First-principles data

Crystal  Symmetry  experiment  Functional  Result
CaCuAu intermetallic  C2/m, no. 12  -  r²SCAN  DOS at the Fermi level 0.33 per eV per atom
Cs1 Fe1 O5 Rb5 Zn1  Cm, no. 8  -  HSE  calculated bandgap 2.42 eV
calcium silver nitride Ca5Ag2N2  C2/m, no. 12  -  r2SCAN+rVV10  average interband ε₂ between 800 and 2500 nm 13
CuAgZn6  Pmm2  -  r²SCAN  product of resistivity and electron mean free path along the least favourable axis 11.0 ×10⁻¹⁶ Ω m²
Fe4Co3Ir intermetallic  P4/mmm, no. 123  -  r²SCAN  mean atomic volume 12.1 A^3/atom
sodium thallium cobalt fluoride Na3Tl3CoF8  R-3m, no. 166  -  r2SCAN+U  hole effective mass m_h* in the (001) plane 28 m₀; c-axis hole effective mass 12 m₀
V6SiC3  P21/m  -  r²SCAN  plasma frequency 2.65 eV; root mean square (RMS) electron velocity on the Fermi surface 2.30 ×10⁵ m/s; ρ·λ 17.9 ×10⁻¹⁶ Ω m²; lowest plasma frequency ω_p 2.24 eV; max. plasma freq. 3.02 eV; ρ_0λ along the best axis 12.8 ×10⁻¹⁶ Ω m²
Tl2TmYSe4  P2/m  -  r2SCAN+rVV10 shifted to the HSE06 gap  long-wavelength refractive index 2.71; high-frequency dielectric constant ε_∞ 7.37; refractive index n (λ = 589 nm) 2.95; optical birefringence (λ → ∞) 0.111; Δn(589 nm) 0.143; direct absorption edge (α = 1 μm⁻¹) 3.00 eV
Ti2PS  R3m  -  r²SCAN  ΔE_f -1.36 eV per atom
Mn2Ni3Si  P63/mmc  -  r²SCAN  manganese 3d occupation number per atom 5.5; occupied Mn 3d band center relative to the Fermi level -3.11 eV; nickel 3d occupation number per atom 8.9; occupied Ni 3d band center relative to the Fermi level -2.21 eV; silicon 3p occupation number per atom 3.3; occupied Si 3p band center relative to the Fermi level -4.57 eV
PdAu4Zn intermetallic  C2/m, no. 12  -  r²SCAN  elastic modulus c46 10.9 GPa
cerium americium selenide CeAmSe3  Cmcm, no. 63  -  r2SCAN+rVV10  local magnetic moment on Ce 0.61 μB; local magnetic moment on Am 6.24 μB
VCoGa intermetallic  P63/mmc, no. 194  -  r²SCAN  mean Bader charge on vanadium atoms 0.86 e; mean Bader charge on cobalt atoms -0.62 e; mean Bader charge on gallium atoms -0.24 e
lanthanum magnesium copper germanide LaMgCu2Ge2  P-3m1, no. 164  -  r²SCAN  elastic modulus c11 189 GPa; elastic modulus c12 57.0 GPa; elastic modulus c13 47.7 GPa; elastic modulus c33 135 GPa; elastic modulus c44 51.1 GPa; elastic modulus c14 19.9 GPa
rubidium plutonium telluride RbPuTe2  P63/mmc, no. 194  -  r2SCAN+rVV10 shifted to the HSE06 gap  long-wavelength refractive index 2.40; high-frequency dielectric constant ε_∞ 5.75; refractive index n (λ = 589 nm) 2.78; optical birefringence (λ → ∞) 0.247; Δn(589 nm) 0.584; direct absorption edge (α = 1 μm⁻¹) 2.13 eV
Sr3Zn2Ga9 intermetallic  Immm, no. 71  -  r²SCAN  R(450 nm) 64 %; R(550 nm) 64 %; R(633 nm) 62 %; R(650 nm) 61 %
barium tin germanide Ba2Sn3Ge  Pmm2, no. 25  -  r²SCAN  ε_2 at 3 eV excluding the intraband (Drude) term 10; ε_2 at 5 eV excluding the intraband (Drude) term 5.9
Ti6PdAl3 intermetallic  P21/m, no. 11  -  r²SCAN  titanium 3d occupation number per atom 2.9; occupied Ti 3d band center relative to the Fermi level -1.31 eV; palladium 4d occupation number per atom 9.2; occupied Pd 4d band center relative to the Fermi level -3.64 eV; aluminum 3p occupation number per atom 2.5; occupied Al 3p band center relative to the Fermi level -2.70 eV
ScNiRuZn  F-43m  -  r²SCAN  R(450 nm) 48 %; R(550 nm) 49 %; R(633 nm) 56 %; R(650 nm) 56 %
C10H20O4  P-1, no. 2  -  r2SCAN+rVV10  mean Bader charge on carbon atoms 0.31 e; mean Bader charge on hydrogen atoms 0.08 e; mean Bader charge on oxygen atoms -1.17 e
MnFeCo2 intermetallic  Imm2, no. 44  -  r²SCAN  elastic modulus c44 66.6 GPa; elastic modulus c55 123 GPa; elastic modulus c66 150 GPa
cesium thallium chloride Cs2TlCl5  Pnma, no. 62  -  r2SCAN+rVV10  density 4.20 g/cm^3
MnInWO6  P42nm  -  r2SCAN+U  electron effective mass m_n* (density of states) 5.4 m₀; effective density of states for electrons at T = 300 K 3.1e+20 cm^-3; CB1–CB2 separation within the CBM spin channel 0.00 eV; absolute energy difference between the majority- and minority-spin conduction band edges 0.85 eV; hole mass 1.6 m₀; density-of-states mass m_d* for holes 2.6 m₀
Y5Au4Ga intermetallic  P4/mmm, no. 123  -  r²SCAN  bare Drude plasma energy 4.37 eV; lowest principal unscreened plasma frequency 3.56 eV; lowest plasmon energy 12.34 eV; plasmonic quality factor −ε_1/ε_2 at 633 nm 0.30; solar absorptance of an opaque sample 40 %; T_vis of a 10 nm film 38 %
terbium selenide Tb3Se4  I-43d, no. 220  volume 23.60 Å³/atom (diffraction)  r²SCAN  mean atomic volume 23.4 A^3/atom
I1 Li10 N3  P-6m2, no. 187  -  HSE  calculated minimum direct energy gap 2.75 eV; calculated E_g (with SOC) 2.44 eV; calculated smallest direct gap including spin–orbit coupling (SOC) 2.75 eV
La2IrAu intermetallic  R-3m, no. 166  -  r²SCAN  mean atomic volume 28.0 A^3/atom
La2Ni3IrSi4  P-4m2  -  r²SCAN  plasma frequency 3.08 eV; root mean square (RMS) electron velocity on the Fermi surface 3.56 ×10⁵ m/s; ρ·λ 20.3 ×10⁻¹⁶ Ω m²; lowest plasma frequency ω_p 2.02 eV; max. plasma freq. 3.49 eV; ρ_0λ along the best axis 16.3 ×10⁻¹⁶ Ω m²
magnesium rhodium gallium silicide Mg2Rh4GaSi  P4/mmm, no. 123  -  r²SCAN  average volume of magnesium atoms by Bader partitioning 4.7 Å³; average volume of rhodium atoms by Bader partitioning 18.6 Å³; average volume of gallium atoms by Bader partitioning 12.2 Å³; average volume of silicon atoms by Bader partitioning 11.9 Å³
D03 Fe3Ga  Fm-3m  -  r²SCAN  lightness in the CIE L*a*b* color space 80; CIE a* -1; b* 6; C* value in CIELAB color space 6
C4H9NOS2  P-1, no. 2  -  r2SCAN+rVV10  average volume of carbon atoms by Bader partitioning 8.3 Å³; average volume of hydrogen atoms by Bader partitioning 5.7 Å³; average volume of oxygen atoms by Bader partitioning 16.0 Å³; average volume of nitrogen atoms by Bader partitioning 9.5 Å³; average volume of sulfur atoms by Bader partitioning 25.7 Å³
PtRhTe2  Amm2  -  r²SCAN  Fermi-level DOS projected onto Pt 5d orbitals (per eV per Pt atom) 0.31; Fermi-level DOS projected onto Rh 4d orbitals (per eV per Rh atom) 0.62; Fermi-level DOS projected onto Te 5s orbitals (per eV per Te atom) 0.030; Fermi-level DOS projected onto Te 5p orbitals (per eV per Te atom) 0.41